First-principles data

Task: estimate the DFT (r2SCAN) result for inverse Heusler Fe2CoSi (remark: without LO-TO splitting).
Answer: highest zone-center phonon frequency 344 cm-1

Measurements on Sb2 Se1 Te2 (rhombohedral tetradymite-type, R-3m) find a highest zone-centre phonon of 168 cm⁻¹ (300 K, polarised micro-Raman).
Q: What does PET-OMat-S (machine-learned potential) give for Sb2 Se1 Te2 (space group No. 11) (remark: without LO-TO splitting)?
A: The highest zone-center phonon frequency is 171 cm-1.

Q: What does DFT-LDA give for Cd1 Pb3 S2 Se2 (space group No. 160) (remark: without LO-TO splitting)?
A: The highest zone-center phonon frequency is 232 cm-1.

Task: estimate the DFT (r2SCAN) result for Ge6 Hf1 Ta1 Ti1 (space group No. 3) (pressure: 4.5 GPa) (remark: without LO-TO splitting).
Answer: highest zone-center phonon frequency 292 cm-1

Task: estimate the hybrid DFT (HSE06) result for Al1 Hf1 Pt1 (space group No. 194) (remark: without LO-TO splitting).
Answer: highest zone-center phonon frequency 364 cm-1

Task: estimate the hybrid DFT (HSE06) result for Ti3Pt2Si (space group P4/mmm) (on the lattice of Ti3Pt2Ga) (remark: without LO-TO splitting).
Answer: highest zone-center phonon frequency 333 cm-1

Q: What does DFT (r2SCAN) give for Cu1 S2 Sc1 (space group No. 160) (remark: without LO-TO splitting)?
A: The highest zone-center phonon frequency is 388 cm-1.

Q: What does DFT (PBEsol) give for As2 In4 N1 P1 (space group No. 156) (biaxial ε_∥ = +1.5%, (10-10) plane) (remark: without LO-TO splitting)?
A: The highest zone-center phonon frequency is 478 cm-1.

Q: What does DFT (r2SCAN) give for SrZn5 (space group P6/mmm) (remark: without LO-TO splitting)?
A: The highest zone-center phonon frequency is 207 cm-1.

Q: What does DFT-LDA give for GaAl3As2Sb2 (space group P3m1) (remark: without LO-TO splitting)?
A: The highest zone-center phonon frequency is 366 cm-1.

Task: estimate the r²SCAN+rVV10 result for Bi2 O4 Pb1 (space group No. 166) (remark: without LO-TO splitting).
Answer: highest zone-center phonon frequency 661 cm-1

Task: estimate the hybrid DFT (HSE06) result for Ag1 Al1 Se2 (space group No. 156) (uniaxial [1-100] strain of -1.5%) (remark: without LO-TO splitting).
Answer: highest zone-center phonon frequency 372 cm-1

Task: estimate the EAM (force field) result for CuAl4 (space group R-3m) (remark: without LO-TO splitting).
Answer: highest zone-center phonon frequency 292 cm-1

Experimentally, Bi2 Se3 (R-3m) has a highest zone-centre phonon of 173 cm⁻¹ (Raman).
Task: estimate the DFT (PBEsol) result for Bi2 Se3 (space group No. 11) (remark: without LO-TO splitting).
Answer: highest zone-center phonon frequency 172 cm-1

Task: estimate the r²SCAN+D3(BJ) result for P2S3 (space group Pnma) (remark: without LO-TO splitting).
Answer: highest zone-center phonon frequency 530 cm-1

Q: What does DFT (PBEsol) give for Co1 Fe3 Ni2 (space group No. 123) (remark: without LO-TO splitting)?
A: The highest zone-center phonon frequency is 309 cm-1.

Q: What does PET-OMat-S (machine-learned potential) give for Cl6 Ge1 K1 Tl1 (space group No. 216) (remark: without LO-TO splitting)?
A: The highest zone-center phonon frequency is 292 cm-1.

Task: estimate the DFT (PBEsol) result for Cu3 Ga1 Mg4 (space group No. 123) (remark: without LO-TO splitting).
Answer: highest zone-center phonon frequency 299 cm-1

Task: estimate the hybrid DFT (HSE06) result for F6 Ga1 In1 K1 Na1 (space group No. 216) (under +1.5% shear between [001] and [110]) (remark: without LO-TO splitting).
Answer: highest zone-center phonon frequency 530 cm-1

In experiments on Si3N4 (P63/m), the highest zone-centre phonon is 1047 cm⁻¹ (Raman).
Task: estimate the hybrid DFT (HSE06) result for beta-Si3N4 (space group P63/m) (remark: without LO-TO splitting).
Answer: highest zone-center phonon frequency 1078 cm-1

Task: estimate the DFT (PBEsol) result for Al4 Ga1 N5 (space group No. 71) (pressure: 9 GPa) (remark: without LO-TO splitting).
Answer: highest zone-center phonon frequency 798 cm-1

Q: What does PET-OMAD-S+D3(BJ) (machine-learned potential) give for SO3 (space group P21/c) (+1% biaxial strain in the (010) plane) (remark: without LO-TO splitting)?
A: The highest zone-center phonon frequency is 1484 cm-1.

Task: estimate the Stillinger-Weber (force field) result for Cd2Hg2SeTe3 (space group R3m) (remark: without LO-TO splitting).
Answer: highest zone-center phonon frequency 219 cm-1

Measurements on unstrained Ba1 Mo2 O8 Sr1 (alloy, I41/a) find a highest zone-centre phonon of 892 cm⁻¹ (FT-Raman).
Q: What does DFT (r2SCAN) give for Ba1 Mo2 O8 Sr1 (space group No. 6) ((100) in-plane biaxial strain of +1.6%, no out-of-plane cell relaxation) (remark: without LO-TO splitting)?
A: The highest zone-center phonon frequency is 918 cm-1.